With r²SCAN, we obtain for In6WO12 (R-3) a magnetic moment per atom of 0.0 Bohr magnetons per atom.
With r2SCAN+U, we obtain for Mo6Li5O12 (P-1) a magnetic moment per atom of 0.0 Bohr magnetons per atom.
Calculations on Ga2V5Ge (I4/mcm) (NM calculation) with GGA-PBE yield a formation enthalpy of -0.2 eV/atom.
Calculations on IrK2H6 (Fm-3m) with r²SCAN yield a volume of 15 Å³/atom.
With r²SCAN, we obtain for NiMnNa2H6 (P4/mbm) a magnetic moment per atom of 0.0 Bohr magnetons per atom.
Calculations on TlCaF3 (R3c) with HSE yield a calculated minimum direct band gap of 5.72 eV, a crystal density of 5.57 g/cm³ and a formation energy ΔEcp relative to the most competing phases of 21 meV atom⁻¹.
With r²SCAN, we obtain for BeCaLi2N2 (Pnnm) a calculated band gap of 2.3 eV.
With GGA-PBE, we obtain for LuPbCsF6 (C2/c) a formation enthalpy of -3.2 eV/atom.
With PBE with spin-orbit coupling, by independent particles and with the shift to HSE06's gap, we obtain for ZrRhBi (F-43m) (gap: HSE06, wavelength: 589, thickness: 500) a high-frequency dielectric constant in the independent-particle approximation with spin-orbit coupling of 16.84.
With r2SCAN+U, we obtain for Sr2NiTaO6 (I4/m) (remark: the magnetic order is undecided) a maximum magnetic moment on an individual atom of 1.24 μB, a saturation magnetisation μ_0M_s of 0.10 T, a modulus of the electron spin polarization P(EF) of 100 % and an energy of the lowest non-ferromagnetic order relative to the ferromagnetic state of 0.0 meV per magnetic atom.
With HSE, we obtain for lutetium scandate (Pnma) a calculated band gap of 6.5 eV.
With r²SCAN, we obtain for calcium metatantalate (P2/c) a crystal density of 7.07 g/cm³ and a cohesive energy of 7.15 eV/atom.
Calculations on cesium hexabromoniobate(V) (F-43m) with r2SCAN+rVV10 yield a calculated band gap of 1.6 eV.
Calculations on K2BaSn4 (I4/mcm) with GGA-PBE yield a formation enthalpy of -0.4 eV/atom.
Calculations on Pt2LiSi (I4/mmm) (NM calculation) with r²SCAN yield an elastic shear modulus of 52 GPa and a Young's modulus (Y) of 142 GPa.
With r²SCAN, we obtain for RhAuSnBi3 (Cm) a K0 of 59 GPa.
Calculations on Li2FeO3 (C2/m) with r2SCAN+U yield a maximum magnetic moment on an individual atom of 3.28 μB, a saturation magnetisation μ_0M_s of 0.00 T and an energy of the lowest non-ferromagnetic order relative to the ferromagnetic state of -57 meV per magnetic atom.
Calculations on BeMgSiO4 (I-4) with r²SCAN yield a volume of 10 Å³/atom.
With r2SCAN+U, we obtain for Fe4Na5O9 (Imm2) a crystal density of 3.21 g/cm³ and a formation energy ΔEcp relative to the most competing phases of 111 meV atom⁻¹.
Calculations on BeMg2P2 (P-4m2) with LAK yield a volume of 16 Å³/atom.
Calculations on Ga3Ag5Mg2 (I4/m) with r²SCAN yield a calculated band gap of 0.0 eV.
With an optimally tuned hybrid (PBE-based, with a spin-orbit correction), we obtain for monoclinic hafnium dioxide (P2_1/c) a calculated optimally tuned hybrid-functional separation between the lowest direct gap and the fundamental gap of 0.08 eV.
With r²SCAN, we obtain for GdBC (Cmmm) a volume of 19 Å³/atom.
Calculations on full-Heusler SnTiNi2 with GGA-PBEsol yield a formation enthalpy of -0.5 eV/atom. Experiment gives it a formation enthalpy of -187 kJ/mol, or -0.485 eV/atom (298 K, direct reaction calorimetry).